{"formula": "LaBiGa2O6", "sg": "Cmc2_1", "xc": "DD-RSH-CAM with spin-orbit coupling", "calculated band gap Eg [eV]": 5.05}
{"formula": "Ba2SrWO6", "sg": "C2/m", "xc": "r2SCAN", "ρ_calc [g/cm³]": 6.73, "ΔE vs. competing phases [meV/atom]": -37, "cohesive energy Ec [eV atom⁻¹]": 6.07}
{"formula": "Ti2W2AlC3", "sg": "P6_3/mmc", "xc": "PBEsol", "volume per atom [Å3/atom]": 11.4}
{"formula": "MgZn2N2", "sg": "P-3m1", "xc": "r2SCAN", "volume per atom [Å3/atom]": 10.9}
{"formula": "RuPt8", "sg": "P4/nmm", "xc": "r2SCAN", "bulk modulus K [GPa]": 280}
{"formula": "CeYN2", "sg": "R-3m", "xc": "r2SCAN", "enthalpy of formation [eV atom⁻¹]": -1.82}
{"formula": "Mg2VB4", "sg": "R-3m", "xc": "r2SCAN", "volume per atom [Å3/atom]": 10.4}
{"formula": "NiPd2AlSi2", "sg": "Pnma", "xc": "r2SCAN", "enthalpy of formation [eV atom⁻¹]": -0.56}
{"formula": "Y5Ge3", "sg": "P63/mcm", "case": "interstitial N", "xc": "r2SCAN", "binding energy for single-N insertion [eV]": 3.69, "effective volume of one added nitrogen atom [Å^3]": -4.0, "change in total magnetic moment of the cell on adding one N atom [μ_B]": 0.00}
{"formula": "double perovskite La2MgTiO6", "xc": "r2SCAN", "ρ_calc [g/cm³]": 6.06, "cohesive energy Ec [eV atom⁻¹]": 6.70}
{"formula": "TiTaFeCoAs2 (031)", "sg": "Pmn2_1", "case": "treated as non-magnetic", "xc": "r2SCAN", "remark": "may be polar", "surface formation energy [J/m2]": 2.27}
{"formula": "AcCuO3", "sg": "Pm-3m", "xc": "r²SCAN+U", "maximum local moment m_max [μ_B]": 0.75, "saturation magnetisation μ_0M_s [T]": 0.00, "energetic preference for ferromagnetism over the lowest-lying alternative ordering [meV per magnetic atom]": -119}
{"formula": "LaAgO2 (01-12)", "sg": "R-3m", "xc": "r2SCAN", "remark": "on (01−12), O next to La, H to La and O", "kinetic barrier to dissociation of surface-bound H2O with the r2SCAN meta-GGA [eV]": 0.16, "transition-state (TS) energy for H2O splitting at the r2SCAN level [eV]": -0.55}
{"formula": "Ni2SiO4", "sg": "Fd-3m", "xc": "r²SCAN+U+rVV10", "maximum local moment m_max [μ_B]": 1.70, "saturation magnetisation μ_0M_s [T]": 0.00, "energetic preference for ferromagnetism over the lowest-lying alternative ordering [meV per magnetic atom]": -2, "measured": "Ni2SiO4 (Pnma): ordered moment 2.03 μB (for Ni, 2 K, neutron powder diffraction)"}
{"formula": "Ra3Pb2O3 (001)", "sg": "P4/nmm", "xc": "r2SCAN", "remark": "on the first side of (001), with the saddle 0.02 eV below the gas", "activation barrier Ea for dissociative adsorption of H2(g) calculated with the r2SCAN functional [eV]": 0}
{"formula": "Ta3Cd2C2", "sg": "R-3m", "xc": "r2SCAN", "calculated band gap Eg [eV]": 0.00}
{"formula": "ZrS2", "sg": "Pnma", "xc": "r²SCAN+rVV10", "net magnetic moment μ [μB/atom]": 0.00}
{"formula": "Ge2SiS6", "sg": "Ibam", "xc": "HSE06", "calculated band gap Eg [eV]": 2.72}
{"formula": "CaAl2SiO6", "sg": "P2_1/c", "xc": "r2SCAN", "enthalpy of formation [eV atom⁻¹]": -3.29, "measured": "CaAl2SiO6 (Ca-Tschermak clinopyroxene, C2/c): formation enthalpy -3306 kJ/mol, or -3.4264 eV/atom (298 K)"}
{"formula": "Tl2BaLa2O7", "sg": "P4_2/mnm", "xc": "HSE06", "calculated band gap Eg [eV]": 1.48}
{"formula": "CaZnGeO4", "sg": "Pnma", "xc": "r2SCAN", "enthalpy of formation [eV atom⁻¹]": -2.26}
{"formula": "Be19Sn3Ge20P38", "sg": "P2", "xc": "r²SCANh", "calculated band gap Eg [eV]": 1.17}
{"formula": "NaSi6N4", "sg": "P1", "xc": "r2SCAN", "net magnetic moment μ [μB/atom]": 0.00}
{"formula": "Ga2Te2S", "sg": "Cc", "xc": "HSE06", "calculated band gap Eg [eV]": 2.37}
{"formula": "Ta6Ni16Ge3As4", "sg": "I4/mmm", "xc": "r2SCAN", "ρ_calc [g/cm³]": 11.62, "ΔE vs. competing phases [meV/atom]": 41, "cohesive energy Ec [eV atom⁻¹]": 5.35, "DOS(EF) [per eV per atom]": 0.73}
{"formula": "Co2Ti3O8", "sg": "R-3m", "xc": "r²SCAN+U", "maximum local moment m_max [μ_B]": 2.49, "saturation magnetisation μ_0M_s [T]": 0.00, "energetic preference for ferromagnetism over the lowest-lying alternative ordering [meV per magnetic atom]": -6}
{"formula": "Cu2Ti5O11", "sg": "P1", "xc": "r²SCAN+U", "net magnetic moment μ [μB/atom]": 0.00}
{"formula": "Sc3V7C8", "sg": "I4/m", "case": "interstitial hydrogen", "xc": "r2SCAN", "binding energy for single-H insertion [eV]": 1.34, "effective volume of one added hydrogen atom [Å^3]": -0.3, "change in total magnetic moment of the cell on adding one H atom [μ_B]": 0.00}
{"formula": "AgMgAuHfO4", "sg": "Pmma", "xc": "r2SCAN", "ρ_calc [g/cm³]": 8.79, "ΔE vs. competing phases [meV/atom]": 33, "cohesive energy Ec [eV atom⁻¹]": 5.42}
{"formula": "Sr2LaCu2ZnSi3", "sg": "Cmcm", "xc": "LDA", "bulk modulus K [GPa]": 75}
{"formula": "Cs3AsSe4", "sg": "Pnma", "xc": "HSE06+D3", "net magnetic moment μ [μB/atom]": 0.00}
{"formula": "Sr5Cu12GeSi6Se24", "sg": "C2", "xc": "r²SCANh", "volume per atom [Å3/atom]": 23.4}